First-principles data

Formula, Space group, System, expt., Functional, Remark, Result
TaNbW2, "P2/m, #10", -, -, DFT-PBEsol, without LO-TO splitting, highest-frequency Γ mode without LO–TO splitting 248 cm-1
HfPtAuCu, "I-4m2, #119", -, -, DFT-PBEsol, -, ΔH_f -0.58 eV per atom
BaBiSe3, "Imma, #74", -, -, DFT (r2SCAN), without LO-TO splitting, highest-frequency Γ mode without LO–TO splitting 186 cm-1
Hf2S3Te, "P3m1, #156", -, -, DFT (r2SCAN), -, DOS near E_F (about ±0.2 eV) 0.198 states/eV per atom
CsKH2S2, "Pm, #6", -, -, DFT (r2SCAN), -, maximum zone-centre vibrational frequency of the computational cell 2660 cm-1; mixing energy relative to KHS and CsHS in the R3m structure 26.77 meV atom⁻¹
CaAl2O4, "P21/m, #11", -, CaAl2O4 (P21/c): volume = 12.76 Å³/atom (diffraction), SevenNet-0 (machine-learned potential), -, average volume per atom 10.7 Å³/atom
4H-ZnS, -, -1.2% [11-20] uniaxial strain, "unstrained ZnS (F-43m): thermal conductivity = 27 W/(m K) (300 K); unstrained ZnS (phase not stated): thermal conductivity = 0.27 W/(cm K) (300 K, pulse method); unstrained ZnS (wurtzite, P63mc): thermal conductivity = 27 W/(m K) (in the basal plane)", DFT (r2SCAN), -, softest optical mode frequency at q = 0 (negative if unstable) 56.41 cm-1; average κ_L at room temperature 31.21 W m⁻¹ K⁻¹; in-plane (⊥ c) lattice thermal conductivity at room temperature 31.82 W m⁻¹ K⁻¹; phonon thermal conductivity along the c-axis at room temperature 29.98 W m⁻¹ K⁻¹; average lattice thermal conductivity of the isotopically pure crystal at room temperature 34.20 W m⁻¹ K⁻¹
NiPdCu8In2, "Immm, #71", -, -, hybrid DFT (HSE06), -, ΔH_f -0.08 eV per atom